DFT results

[MACE-MPA-0 (machine-learned potential)] monoclinic CoPt2RuSi4 in No. 6, at a pressure of 3 GPa: cell volume per atom = 13.9 Å3/atom
[PET-OMat-S (machine-learned potential)] pre-perovskite lead titanate in No. 87: cell volume per atom = 15.4 Å3/atom; vs experiment: volume 14.65 Å³/atom (293 K, diffraction)
[PET-OMat-S (machine-learned potential)] 27R-SiC in R3m, -0.5% biaxial strain in the (0001) plane: cell volume per atom = 10.4 Å3/atom; vs experiment: unstrained SiC (27-layer polytype, R3m): volume 10.34 Å³/atom (diffraction)
[PBE] rhombohedral HgPbS2 in No. 166: cell volume per atom = 24.2 Å3/atom